Calculated properties

KRu2P2 [I4/mmm] | r²SCAN | net magnetic moment μ 0.00 μB/atom
Ba(OH)2·H2O [Pnn2] | r2SCAN+rVV10 | D_calc 3.84 g/cm^3 | E_coh 4.13 eV per atom [experiment: Ba(OH)2(H2O) (phase not stated): density 3.743 g/cm³ (powder, relative density)]
Co2Rh2Pt [P41212] | r²SCAN | E_f -0.06 eV per atom
Ag3TaSe4 [I-42m] | HSE | calculated smallest direct gap 2.30 eV
Sc3CoC4H [Immm], wavelength: 633, thickness: 10 | r2SCAN, for the best-conducting or the mean polarisation | lowest plasmon energy for the most conductive or the average polarisation 12.72 eV
Lu2U4O13 [C2/m] | r²SCAN | V/N 11.9 Å^3/atom
SrCrSi2O6 [C2/c] | r²SCAN | D_calc 4.02 g/cm^3 | ΔE vs. competing phases 75 meV per atom | E_coh 6.04 eV per atom
KMnVO4 [Cmcm] | r2SCAN+U | V/N 13.8 Å^3/atom [experiment: KMnVO4 (P21/c): volume 14.10 Å³/atom (293 K, diffraction)]
K3Au3As2 [R-3m] | r2SCAN+rVV10 | shear elastic modulus 12 GPa | modulus of elasticity in tension 31 GPa
PbPdF4 [I4/mcm] | HSE | E_f -1.93 eV per atom
Zn2(NH2)P [Cm] | r²SCAN | E_f -0.26 eV per atom
LiYSe2 [R-3m] | HSEsol | calculated smallest direct gap 3.54 eV | D_calc 4.72 g/cm^3 | ΔE vs. competing phases -57 meV per atom
KPdF4 [C2/c] | r2SCAN+rVV10 | D_calc 4.29 g/cm^3 | ΔE vs. competing phases 42 meV per atom | E_coh 3.58 eV per atom
TiCoH5 [P4/mmm] | r²SCAN | E_f -0.04 eV per atom
TiSnO3 [Pnma] | GGA-PBE | V/N 14.0 Å^3/atom
Rb2PdCr9S16 [P1] | r²SCAN | E_f -1.06 eV per atom
Mg2VNi3Sb3 [Imm2] | GGA-PBE | V/N 17.9 Å^3/atom
Cs2MoBr6 [I4/mmm] | r2SCAN+rVV10 | V/N 33.5 Å^3/atom
Cs5I4Br [Amm2] | r2SCAN+rVV10 | net magnetic moment μ 0.00 μB/atom
AgNiBr3 [R-3] | HSE | calculated smallest direct gap 3.17 eV
V5OsGe2 [P-4m2] | r²SCAN | E_f -0.45 eV per atom
NaNiF4 [Cmc21] | r2SCAN linear response | magnon band width W_mag (linear-response method) 219 meV | Curie-Weiss temperature from linear response -199 K | magnon velocity from linear response 84.5 km s⁻¹ | Néel temperature in the mean-field approximation (linear response) 301 K
rock-salt TiC [Fm-3m] | r²SCAN | D_calc 4.88 g/cm^3 | N(EF) 0.13 per eV per atom [experiment: density 4.94 g/cm³ (fcc)]
Sr2C6(CO3)F2 [Amm2] | r2SCAN+rVV10 | V/N 12.8 Å^3/atom
Ba5I2O12 [R-3m], NSP calculation | GGA-PBE | V/N 16.9 Å^3/atom
Ba2CrO4 [P21/m] | GGA-PBE | E_f -2.47 eV per atom
CsNbCl6 [R-3] | GGA-PBE | V/N 35.9 Å^3/atom
FeIr2Zn [Fm-3m] | r²SCAN | D_calc 15.60 g/cm^3 | ΔE vs. competing phases -22 meV per atom | E_coh 5.34 eV per atom | N(EF) 0.28 per eV per atom
chalcopyrite CuAlS2 [I-42d] | an optimally tuned hybrid with spin-orbit coupling | calculated electronic band gap 3.52 eV [experiment: band gap 3.5 eV (chalcopyrite, 298 K)]
TiRuAs [Ima2] | r2SCAN+rVV10 | calculated electronic band gap 0.00 eV
K3VO4 [I-43m] | r²SCAN | V/N 17.5 Å^3/atom [experiment: K3VO4 (I-42m): volume 17.82 Å³/atom (diffraction)]
Zr2Al [I4/mcm] | r²SCAN | D_calc 5.51 g/cm^3 | ΔE vs. competing phases 47 meV per atom | E_coh 5.35 eV per atom | N(EF) 0.94 per eV per atom [experiment: Zr2Al (phase not stated): density 5.654 g/cm³ (X-ray density)]